| Formula | Space group | Case | Method | Remark | Volume [Å³ per atom] | experimental value |
|---|---|---|---|---|---|---|
| Al2AsP | P3m1 | - | GFN1-xTB (tight binding) | - | 21.4 | - |
| GeInGaSe4 | No. 119 | - | DFT (PBE) | - | 23.9 | - |
| gray selenium (Se) | - | +1.6% equibiaxial strain in (10-10) | PBE+D3(BJ) | - | 24.5 | unstrained Se (P3221): volume 27.10 Å³/atom (diffraction) |
| cubic double perovskite Ba<sub>2</sub>ScTaO<sub>6</sub> | - | - | DFT (PBEsol) | - | 13.7 | - |
| tungsten hemiboride (W<sub>2</sub>B) | I4/mcm, tetragonal | - | DFT-LDA | - | 11.9 | volume 12.26 Å³/atom (diffraction) |
| GaAl<sub>2</sub>N<sub>3</sub> | P3m1, trigonal | ordering with P3m1 symmetry, 33% of pairs unlike | PW91 | - | 11.1 | - |
| NiIrCl<sub>6</sub> | C2, monoclinic | uniaxially strained by -1.5% along [100] | DFT-LDA | - | 18.9 | - |
| Mo<sub>2</sub>IrCu | Pmm2, orthorhombic | at 2 gigapascals | DFT-LDA | - | 13.7 | - |
| Cs5Sr2As3 | I4/mmm | - | WC | - | 39.2 | - |
| Nb3Mn8Al | P3m1 | -3% biaxial strain in the (0001) plane | PET-OMat-S (machine-learned potential) | - | 12.5 | - |
| Ir2Pt2AlAs | P4mm | - | DFT (PBE) | - | 15.9 | - |
| Ni<sub>4</sub>ZnO<sub>5</sub> | Immm, orthorhombic | +3% equibiaxial strain in (001) | SevenNet-0 (machine-learned potential) | - | 9.9 | - |
| ordered In<sub>0.25</sub>Ga<sub>0.75</sub>P | P3m1, trigonal | - | DFT (PBEsol) | - | 21.3 | - |
| FeWS3Se | No. 156 | - | rev-vdW-DF2 | - | 17.6 | - |
| FeCoNi | Imm2, orthorhombic | uniaxially strained by +1.5% along [010] | PET-OMat-S (machine-learned potential) | - | 10.5 | - |
| Hf<sub>3</sub>VCN<sub>3</sub> | I4mm, tetragonal | +1% equibiaxial strain in (001) | DFT (PBE) | doubtful | 11.5 | - |
| ordered Sc<sub>0.25</sub>Al<sub>0.25</sub>In<sub>0.5</sub>N | P2/m, monoclinic | - | PET-OMAD-S (machine-learned potential) | - | 11.2 | - |
| ZrNbCN | R3m, rhombohedral | +1% equibiaxial strain in (0001) | PET-OMat-S (machine-learned potential) | - | 12.0 | - |
| 2H-gallium(III) antimonide | - | uniaxially strained by -0.5% along [11-20] | PW91 | - | 30.2 | - |
| hcp elemental rhodium | - | at 4.5 gigapascals | DFT (PBEsol) | - | 13.3 | Rh (Fm-3m) at ambient pressure: volume 13.75 Å³/atom (diffraction) |
| niobium(IV) oxide (NbO<sub>2</sub>) | I4<sub>1</sub>/amd, tetragonal | - | DFT (PBEsol) | - | 11.6 | NbO2 (I41/a): volume 11.59 Å³/atom (diffraction) |
| BaSnO<sub>2</sub>S | P4/mmm, tetragonal | at 8 gigapascals | DFT (r2SCAN) | - | 16.8 | - |
| silicon(IV) oxide (SiO<sub>2</sub>) | C2/c, monoclinic | - | PBE+D3 | - | 13.0 | volume 17.22 Å³/atom (diffraction) |
| α-quartz germanium(IV) oxide | P3<sub>2</sub>21, trigonal | uniaxially strained by +0.75% along [1-100] | DFT (PBEsol) | - | 13.7 | unstrained GeO2 (P3221): volume 13.53 Å³/atom (diffraction) |